* TiTaSi4 [F222], neutral silicon monovacancy (10-fold site), 36-atom supercell: GGA-PBE density of states within about 0.4 eV of the Fermi energy 0.332 states/eV per atom
* Na2ReI6 [R-3]: PBE0@PBE calculated band gap Eg 2.83 eV
* Be2GeSiAs4 [I-4], neutral silicon antisite on the beryllium site (site 2 of 2), 40-atom simulation cell, with respect to the elemental phases: GGA-PBEsol E_f 2.18 eV
* NiPt (11-20) surface [P-6m2], 5.4 Å slab: GGA-PBEsol net magnetic moment μ 0.55 μB per atom
* Y3Sc3FeP2 [Amm2]: LAK E_f -0.58 eV/atom
* RuNiAl2 (110) surface [P4/mmm], 8.4 Å slab: GGA-PBEsol work function 4.88 eV
* TaW2 (10-10) surface [P-3m1], 3.9 Å slab: GGA-PBE average nearest-neighbour interatomic distance 2.507 angstrom, geometric slab thickness excluding atomic radii 2.297 angstrom, minimum interatomic distance 2.374 angstrom
* Bi3SbSeTe5 (010) surface [Cm], 6.5 Å slab: PBE+D3 (remark: doubtful: it includes the strain energy of another functional's geometry) surface energy σ 0.50 J/m^2
* Hf3TiC4 [R-3m], neutral carbon monovacancy (next to 6 Hf), 32-atom simulation cell, with respect to the elemental phases: SevenNet-l3i5 (machine-learned potential) E_f 1.49 eV
* Sc4InN5 (110) surface [I4/mmm], 9.1 Å slab: PET-OMat-S+D3(BJ) (machine-learned potential) surface energy σ 1.52 J/m^2
* LaYO3 [C2/m]: MACE-MPA-0+D3(BJ) (machine-learned potential) cell volume per atom 14.9 Å³/atom
* FeCoPtPdNi8 [Pm]: GGA-PBE calculated band gap Eg 0.00 eV
* Ge2SbAuTe5 (11-20) surface [P3m1], 6.4 Å slab: GGA-PBEsol density of states within about 0.2 eV of the Fermi energy 0.368 states/eV per atom
* H4SnN2F2 [C2/m], two-dimensional (2D) nanosheet, 2 layers thick: r2SCAN+D3(BJ) vertical height h between the lowest and highest atoms 8.993 angstrom, average layer-to-layer distance 4.843 angstrom
* GeSi4C [P3m1], neutral O interstitial, 24-atom cell: optB86b-vdW density of states within about 0.4 eV of the Fermi energy 0.090 states/eV per atom
* Al4PAs3 [Cm], neutral phosphorus antisite on the arsenic site (site 2 of 4), 32-atom supercell: HSE06@PBE (remark: doubtful) calculated widest gap in the density of states around EF 2.009 eV
* β-RuP4 [P-1], (001) surface, 11.7 Å film: GGA-PBE average nearest-neighbour interatomic distance 2.228 angstrom, geometric slab thickness excluding atomic radii 10.79 angstrom, minimum interatomic distance 2.194 angstrom
* Si4CGe3 (010) surface [Cm], 3.7 Å slab: PET-MAD-S 1.6 (machine-learned potential) surface energy σ 0.90 J/m^2
* Ta2O5 [Cmmm], neutral Ta vacancy, under +1.5% of biaxial strain in the (001) plane, 42-atom cell: HSE06 calculated widest gap in the density of states around EF 1.464 eV, calculated ε(lowest unoccupied) − ε(highest occupied) 0.704 eV, net magnetic moment of the simulation cell (spin only) 3 μ_B, largest single-site spin moment (m_max) 1.280 μ_B [observed: undoped Ta2O5 (phase not stated): band gap 4.0 eV]
* Al2InGaTe2Se2 [C2]: r²SCAN (remark: doubtful: it includes the strain energy of another functional's geometry) E_f -0.39 eV/atom
* BN [P-6m2], two-dimensional (2D) nanosheet, 5 layers thick: PBE0@PBE calculated band gap Eg 6.39 eV [observed: BN (P-6m2): optical gap 5.83 eV (film, 1 layer, UV-vis absorption)]
* Cs4Bi2AsCl3 [Cm]: GGA-PBEsol E_f -1.05 eV/atom
* SnOS (001) surface [P213], 5.7 Å slab: LDA surface energy σ 0.54 J/m^2
* Ti3CN2 [P-3m1], neutral titanium monovacancy (next to 6 N), 24-atom simulation cell, with respect to the elemental phases: GGA-PBE E_f 3.96 eV
* AuCuIn2 [P-3m1], (10-10) surface, 10.9 Å film: GGA-PBEsol (remark: doubtful) density of states within about 0.2 eV of the Fermi energy 0.412 states/eV per atom
* In5P3Sb2 (11-20) surface [R3m], 8.7 Å slab: PBE0 IP 5.58 eV
* Y3AlN4 [R-3m]: GGA-PBEsol calculated band gap Eg 0.27 eV
* Ta2AsP [Imm2], (010) surface, 3.4 Å film: GGA-PBE IP 4.81 eV
* Sn2GeS2Se4 [Cm]: PBE+D3(BJ) average layer-to-layer distance 5.889 angstrom
* wolframite InTaO4 [P2/c], (010) surface, 11.6 Å film: GGA-PBEsol IP 7.04 eV
* TiSi2, thin (001)-oriented layer, ca. 9 Å thick, outermost titanium exchanged for tantalum: GGA-PBEsol work function 4.25 eV
* In2AlP3 [Cc], (010) surface, 3.5 Å film: GGA-PBEsol IP 5.53 eV